Computed values

According to DFT-r2SCAN, Co3As4O6F6 (#217) has a magnetic moment per atom of 0.16 μB/atom.
At the GW (G₀W₀@PBE) level, Ga4PAs2Sb (#25) shows a calculated electronic band gap of 0.99 eV.
Measurements on unstrained SiO2 (P42/mnm) find an optical gap of 8.75 eV (single crystal, 290 K, optical absorption threshold). According to MS2, high quartz (SiO2) (+1.5% biaxial strain in the (0001) plane) has a calculated min. direct gap of 6.171 eV.
According to PET-OMat-S+D3(BJ) (machine-learned potential), WMo3S8 (P-6m2) (-1% biaxial strain in the (0001) plane) has a strain-induced change in total energy of 2.992 meV per atom and an average in-plane stress (tensile positive) of -2.792 GPa.
At the PET-OMat-S (machine-learned potential) level, Si6CGe5 (#156) (+1.6% biaxial strain in the (0001) plane) shows a strain-induced change in total energy of 5.413 meV per atom and an average in-plane stress (tensile positive) of 2.686 GPa.
At the DFT-PBE level, TaO2F (#131) (+1.5% biaxial strain in the (001) plane) shows a cell volume per atom of 15.8 A^3/atom.
At the DFT (LDA) level, Cd2Be3S4Te (#160) shows a near-Fermi-level density of states (DOS, window half-width ≈ 0.2 eV) of 0.105 states/eV per atom.
At the PET-OMat-S (machine-learned potential) level, LiAuCuTl (#216) shows a formation energy from the elements of -0.16 eV atom⁻¹.
According to PBE+D3, SnSiO4 (#65) (+0.5% uniaxial strain along [100]) has a strain-induced change in total energy of 0.311 meV per atom and a uniaxial stress σ (positive in tension) of 1.927 GPa.
At the rev-vdW-DF2 level, PbZnSSe (#123) shows a near-Fermi-level density of states (DOS, window half-width ≈ 0.2 eV) of 0.221 states/eV per atom and an average electron speed at the Fermi level of 6.897 10⁵ m/s.
At the HSE06@PBE level, LaYAl2O6 (#123) (at 1.5 GPa) shows a calculated electronic band gap of 4.91 eV.
When unstrained CdCr2S4 (normal cubic spinel, Fd-3m) is measured, the ordered moment is 3 μB (single crystal, for Cr, 2 K, SQUID magnetometry). According to DFT-PBEsol, spinel CdCr2S4 (Fd-3m) (-1% biaxial strain in the (001) plane) has a largest atomic spin magnetic moment of 2.906 Bohr magnetons.
At the PW91 level, Ti2Fe3Ga (#194) (on the lattice of Zr2Fe3Ga) (remark: doubtful) shows a near-Fermi-level density of states (DOS, window half-width ≈ 0.4 eV) of 0.774 states/eV per atom, a spin polarization near the Fermi level of -10.57 % and a largest atomic spin magnetic moment of 1.952 Bohr magnetons.
Experiment gives SrCl2 (Fm-3m) an electronic permittivity of 2.86 (Lorentz-oscillator analysis of infrared reflectivity) and a refractive index of 1.6. At the DFT-PBE level, SrCl2 (#136) shows a mean clamped-ion dielectric constant of 2.547, an orientationally averaged refractive index in the long-wavelength limit of 1.596 and a Δn (n_e − n_o) of 0.034.
At the AM05 level, CuBe4As3 (#187) shows a near-Fermi-level density of states (DOS, window half-width ≈ 0.2 eV) of 0.343 states/eV per atom.
According to DFT (LDA), FeTe (#129) (on the lattice of FeSe) has a calculated electronic band gap of 0.00 eV.
At the WC level, NbW2CN2 (Cm) (+1.5% biaxial strain in the (001) plane, other dimensions held) shows a near-Fermi-level density of states (DOS, window half-width ≈ 0.2 eV) of 0.312 states/eV per atom.
At the LAK level, Nb3W4Mo (#35) (+2% biaxial strain in the (001) plane) shows a near-Fermi-level density of states (DOS, window half-width ≈ 0.2 eV) of 0.602 states/eV per atom.
According to HSE06@PBE, Mo4Se3Te5 (#6) (-1% biaxial strain in the (001) plane) has a calculated min. direct gap of 1.343 eV.
At the DFT-PBEsol level, tetragonal BaTiO3 (#99) (-1.5% biaxial strain in the (100) plane) shows a strain-induced change in total energy of 5.205 meV per atom and an average in-plane stress (tensile positive) of -4.309 GPa.
At the LAK level, EuGa4 (#139) shows a largest atomic spin magnetic moment of 6.437 Bohr magnetons.
Experiment gives Ta3Ge (Fe3P type, I-4) a density of 14.83 g/cm³ (X-ray density, X-ray powder diffraction). According to DFT-PBEsol, A15 Ta3Ge has a mass per unit volume of 15.26 g cm⁻³, an average nearest-neighbour interatomic distance of 2.634 Å, an a-axis length of 5.117 Å and a Ge-site bond length averaged over the 12 nearest neighbours of 2.860 Å.
According to PET-MAD-S 1.6+D3(BJ) (machine-learned potential), GaAl2As3 (#156) (+1.2% biaxial strain in the (0001) plane) (remark: without LO-TO splitting) has a maximum zone-center phonon frequency (no LO-TO splitting) of 380 cm-1.
At the DFT-PBE level, a 2D sheet of SnSSe (remark: doubtful) shows an electron affinity (EA) of 5.80 eV.